Computed values

| compound | symmetry | system | theory | remark | result | experiment |
|---|---|---|---|---|---|---|
| TaC | F-43m | - | optB88-vdW | - | incompressibility 226 GPa | TaC (Fm-3m): bulk modulus 330 GPa |
| ScZnGaO4 | R3m, No. 160 | - | LDA | - | formation energy from the elements -2.70 eV per atom | - |
| ordered Ge0.25Si0.75 | R3m, No. 160 | -0.75% equibiaxial strain in (0001) | LDA | - | computed min. direct gap 1.354 eV | - |
| YInN2 | P4/nmm | +1.6% uniaxial strain along [110] | PBE | - | volume per atom 14.1 Å3/atom | - |
| cristobalite-type BAsO4 | - | -1.5% equibiaxial strain in (001) | optB86b-vdW | - | volume per atom 11.3 Å3/atom | unstrained BAsO4 (I-4): volume 11.26 Å³/atom (diffraction) |
| RuNiSi4 | P4/mmm, No. 123 | - | MACE-MPA-0 (machine-learned potential) | doubtful: it relaxed to a cell whose proportions differ from the given one's by over 8% | G_Hill 27.00 GPa; E_Hill 76.88 GPa; elastic constant C11 226.7 GPa; elastic constant C12 122.0 GPa; elastic constant C13 151.0 GPa; elastic constant C33 207.2 GPa | - |
| W2Ta3 | Fmmm, No. 69 | using the W2Mo3 cell parameters | PET-OMAD-S (machine-learned potential) | - | lowest q = 0 optical phonon frequency ν_opt (minus sign if imaginary) 57.57 cm-1 | - |
| TiPtPd2Si4 | Pm, No. 6 | ε_[010] = -2%, uniaxial | PBEsol | - | electronic DOS in a window of about ±0.2 eV centered on the Fermi energy 0.571 states/eV per atom; total energy per atom referenced to zero strain 1.399 meV per atom; σ_uniaxial (tensile > 0) -1.336 GPa | - |
| CPb3 | P-4m2, No. 115 | +3% equibiaxial strain in (001) | PBEsol | - | volume per atom 27.8 Å3/atom | - |
| ordered AlSb0.75P0.25 | P-43m, No. 215 | -3% equibiaxial strain in (001) | PBEsol | - | volumetric mass density 4.024 g cm⁻³; ⟨d_NN⟩ 2.492 angstrom; shortest Al nearest-neighbour distance 2.413 angstrom; distance from Al to its farthest first-shell neighbor 2.626 angstrom; out-of-plane strain normal to (001) 2.943 % | - |
| ordered Ge0.75Si0.25 | P63mc, No. 186 | - | PBEsol | - | lowest q = 0 optical phonon frequency ν_opt (minus sign if imaginary) 50.23 cm-1 | - |
| LiBO2 | I-42d | -1.5% uniaxial strain along [001] | PBEsol | - | a-axis lattice constant 4.214 angstrom; lattice constant c 6.433 angstrom; volumetric mass density 2.892 g cm⁻³; ⟨d_NN⟩ 1.602 angstrom; shortest O nearest-neighbour distance 1.484 angstrom; distance from O to its farthest first-shell neighbor 1.484 angstrom | unstrained LiBO2 (phase not stated): density 2.18 g/cm³ (298 K, monoclinic); unstrained LiBO2 (γ, I-42d): a = 4.196, c = 6.511 Å (X-ray diffraction) |